DFT results

Calculations on Ag3NiF6 [P21/c] with r2SCAN+U yield a formation energy from the elements of -1.56 eV atom⁻¹.
With r2SCAN with the gap of HSE06, with independent particles, we obtain for brannerite-type ZnV2O6 [C2/m] a film k at 248 nm of 1.29 and an index of refraction of the film at 248 nm of 3.29.
With r²SCAN, we obtain for lithium lanthanum niobium oxide (Li2LaNb2O7) [I4/mmm] a B_0 of 110 GPa.
With HSE, we obtain for ZnBe2Te3 [Cc] a theoretical band gap of 2.74 eV.
With the Bethe-Salpeter equation for an X-ray absorption spectrum (on r2SCAN's bands), we obtain for CsLi2P [Pmmn] a X-ray absorption cross section at the first maximum of the phosphorus K edge from the Bethe–Salpeter equation of 0.29 Mb.
Calculations on IrTe6I3 [R-3c] with rev-vdW-DF2 yield a net magnetic moment μ of 0.00 μB per atom.
As measured, Cu2CdSiS4 (Pmn21) has a volume of 19.24 Å³/atom (diffraction). Calculations on wurtz-stannite Cu2CdSiS4 with r2SCAN+rVV10 yield an atomic volume of 18.9 Å³/atom.
With r2SCAN+rVV10, we obtain for the (001) surface of Cs2Mg3Te4 [Ibam] a surface energy σ of 0.30 J m⁻².
Calculations on yttrium hafnium nitride (YHfN2) [R-3m] with the bands' velocities (r2SCAN, with PBEsol's spin-orbit correction) yield a plasma frequency ω_p (r²SCAN, with any spin-orbit correction) of 6.40 eV.
Calculations on the (0 1 0) surface of bismuth zirconium oxide (BiZrO4) [P-1] with r²SCAN yield a surface energy σ of 0.80 J m⁻².
With r²SCAN, we obtain for the (10-12) surface of Zr9Mo4Co intermetallic [P63/mmc] (no spin) a surface energy σ of 2.12 J m⁻².
With r²SCAN, we obtain for magnesium zirconium nitride (MgZrN2) [I41/amd] an atomic volume of 11.4 Å³/atom.
With AMSET without the carriers' screening of phonons (r2SCAN's bands fitted to HSE06's, with spin-orbit coupling), we obtain for scandium indium selenide (ScInSe3) [Cmc21] a fraction of electron scattering due to polar phonons in the pure crystal at 900 K of 92 %, an AMSET peak σS² along the most favourable axis divided by σS² along the least favourable axis at equal n-type doping and 900 K of 35.1, an n-type PF_max at 900 K (AMSET, best axis) of 24.3 μW/(cm K²), an n-type electrical conductivity from AMSET at a carrier density of 10¹⁹ cm⁻³ and T = 900 K of 11 S/cm and an electron mobility at n = 10¹⁹ cm⁻³ and 900 K (AMSET) of 7 cm²/(V s).
Calculations on Sr2Ca2Sb2O [I4/mmm] (temperature: 300, mass of: Sb, mass: 248.0) with Boltzmann equation in r2SCAN, with Sb's mass set to 248 yield a Tr(κ_ph)/3 at T = 300 K from the phonon Boltzmann equation at the r2SCAN level, with one atomic species assigned a different mass of 3.15 W/mK, a largest eigenvalue of κ_lat (r2SCAN, phonon BTE, T = 300 K, one element's mass altered) of 3.87 W/mK, a lowest directional κ_L at 300 K (r2SCAN, phonon BTE, mass of one element altered) of 1.70 W/mK, a κ_L,max/κ_L,min at 300 K (r²SCAN, BTE, mass of one element modified) of 2.28, a r2SCAN BTE isotope-pure κ_ph at T = 300 K, averaged over directions, with one element assigned a different mass of 3.17 W/mK and a mean relative phonon linewidth at 300 K (BTE, r2SCAN, one element's mass changed) of 3.20 %.
With r²SCAN, we obtain for the (1 1 0) surface of Mn3Co4Sn intermetallic [I4/mmm] a surface energy σ of 1.86 J m⁻².
With r²SCAN, we obtain for a (1 1 0)-oriented Mn2Co5SiB2 surface [P4/mbm] a surface energy σ of 2.49 J m⁻².
Calculations on ThCu3 intermetallic [Cmcm] with vdW-DF-cx yield a formation energy from the elements of -0.17 eV atom⁻¹.
With HSE, we obtain for BaMnTeO6 [P312] a theoretical E_g^dir of 4.27 eV.
Calculations on GeSiS4 [I-4] with r2SCAN with the gap of HSE06, with independent particles yield a film k at 532 nm of 0.00 and an index of refraction of the film at 532 nm of 2.42.
When Nb3Te4 (P63/m) is measured, the band gap is 0 eV (Nb3Te4 type, a metal, no gap). With DFT-LDA, we obtain for niobium telluride (Nb3Te4) [P63/m] a theoretical band gap of 0.00 eV.
Calculations on Zr2RuGa3 intermetallic [Pm] with r²SCAN yield a B_0 of 128 GPa.
Calculations on the (0 0 1) surface of Gd4Co3Ga16 intermetallic [P4/mmm] with r²SCAN yield a surface energy σ of 1.10 J m⁻².
Calculations on Mg2GaPN4 [Pmn21] with r²SCAN yield a density of 3.88 g/cm3, an energy above the convex hull of competing phases of 34 meV per atom and a cohesive energy per atom of 4.57 eV atom⁻¹.
With DD-r2SCANH with spin-orbit coupling, we obtain for orthorhombic ZnSiN2 a DD-r²SCANH direct–fundamental gap difference E_g,dir − E_g of 0.31 eV.